Simulation summary

With DD-r2SCANH with spin-orbit coupling, we obtain for Cs2O (P-3m1, trigonal) a calculated E_gap of 3.02 eV. When Cs2O (R-3m) is measured, the band gap is 2.0 eV.
With r²SCAN, we obtain for IrMgB (P6222, hexagonal) a calculated E_gap of 0.00 eV.
Calculations on SrHBr (P4/nmm, tetragonal) with HSE yield a calculated E_gap of 4.79 eV.
Calculations on Ni3SrGe2 (P63/mmc, hexagonal) with r2SCAN+rVV10 yield a calculated E_gap of 0.00 eV.
Calculations on alpha-Na3PO4 (P-421c, tetragonal) with HSE yield a calculated E_gap of 6.18 eV.
With HSE, we obtain for NaBiTi2O6 (Pmc21) a calculated E_gap of 3.75 eV. Experiment gives Na0.5Bi0.5TiO3 (alloy, R3c) an optical gap of 3.03 eV (ceramic, direct-gap Tauc extrapolation, UV-visible Tauc plot).
With r²SCAN, we obtain for Sc16O21 (P-1) a calculated E_gap of 0.69 eV.
Calculations on CaSrSe2S2 (F222, orthorhombic) with HSE06+D3 yield a calculated E_gap of 1.64 eV.
Calculations on KBH4 (P3m1, trigonal) with HSE yield a calculated E_gap of 7.47 eV.
With HSE, we obtain for YCl3 (R-3c, rhombohedral) a calculated E_gap of 5.89 eV.
With r2SCAN+D4, we obtain for GaAlCl4 (Pnna) a calculated E_gap of 4.74 eV.
With r²SCAN, we obtain for Na3VS4 (I-43m) a calculated E_gap of 1.28 eV. As measured, Na3VS4 (P-421c) has an optical gap of 2.1 eV (roughly, at an unstated temperature, by diffuse reflectance, on a powder).
With DD-r2SCANH, we obtain for Li2CaSiO4 (I-42m) a calculated E_gap of 9.27 eV.
With HSE, we obtain for PtRbH (P4/mmm, tetragonal) a calculated E_gap of 1.73 eV.
With HSE, we obtain for InZn2LiO4 (Pc, monoclinic) a calculated E_gap of 2.82 eV.
With r²SCAN, we obtain for TlClO3 (R3m) a calculated E_gap of 4.86 eV.